Simulation summary

Experimentally, OsSi (P213) has a band gap of 0.34 eV (direct). revPBE gives FeSi-type OsSi in P2_13, #198 a theoretical smallest direct gap of 0.55 eV.
As measured, GaS (P63/mmc) has a volume of 21.57 Å³/atom (diffraction). DFT-PBEsol gives β-GaS in P63/mmc a volume of 22.1 Å³ per atom.
Experiment gives CaO (Fm-3m) a = 4.807 Å (lime, rock-salt). rev-vdW-DF2 gives rocksalt CaO a lattice parameter a of 4.792 Å.
CAM-B3LYP gives BaLa2In2S7 in Pbam, #55 (structure from r2SCAN relaxation) a theoretical smallest direct gap of 4.88 eV.
When Ho (P63/mmc) is measured, the shear modulus is 26.3 GPa (CRC handbook value), the Young's modulus is 67.18 GPa, the Poisson's ratio is 0.255 (derived from other measured elastic data), the C11 is 76.12 GPa (α, hcp, single crystal, 300 K, adiabatic), the C12 is 24.8 GPa (hcp, single crystal, 300 K) and the C13 is 20.72 GPa (α, hcp, single crystal, 300 K, adiabatic). r²SCAN+D4 predicts that hcp Ho in P63/mmc has an isotropic modulus of rigidity of 30.9 GPa, a Young's modulus (isotropic average) of 74.9 GPa, an effective isotropic Poisson ratio of 0.213, an elastic tensor component C11 of 88.0 GPa, an elastic tensor component C12 of 30.0 GPa and an elastic tensor component C13 of 17.0 GPa.
As measured, KSb (P21/c) has a volume of 37.95 Å³/atom (diffraction). DFT-PBEsol predicts that KSb in P2_1/c, #14 has a volume of 37.4 Å³ per atom.
As measured, BaTiSi3O9 (P-6c2) has a volume of 13.31 Å³/atom (diffraction). PBE0 gives BaTiSi3O9 in P-6c2, #188 a volume of 13.4 Å³ per atom.
When HgGa2Se4 (I-4) is measured, the band gap is 1.95 eV (300 K, unpolarized, optical absorption). G₀W₀@PBE predicts that defect chalcopyrite HgGa2Se4 in I-4, #82 (after r2SCAN+rVV10 structural relaxation) has a theoretical band gap of 1.90 eV.
As measured, Ni3TeO6 (R3) has an optical gap of 2.6 eV (roughly, the onset of strong interband transitions, at 4.2 and 300 K, from optical transmittance, on a single crystal). HSE06+D3 gives Ni3TeO6 in R3, #146 (remark: D3 may have made this false) a theoretical band gap of 3.61 eV.
Experimentally, MnCl2 (R-3m) has a formation enthalpy of -481.3 kJ/mol (scacchite, 298.15 K). r²SCAN+D3 gives scacchite (MnCl2) in R-3m, #166 (remark: D3 may have made this false) an enthalpy of formation of -1.69 eV per atom.
Experiment gives Ag5SbS4 (Cmc21) a band gap of 1.6 eV (stephanite). optB88-vdW predicts that Ag5SbS4 in Cmc2_1, #36 has a theoretical smallest direct gap of 0.67 eV.
In the lab, RbBr (Fm-3m) shows a C44 of 3.8 GPa (295 K). DFT-PBE gives rocksalt RbBr in Fm-3m, #225 an elastic tensor component C33 of 27.1 GPa, an elastic tensor component C44 of 4.2 GPa and an elastic tensor component C66 of 4.2 GPa.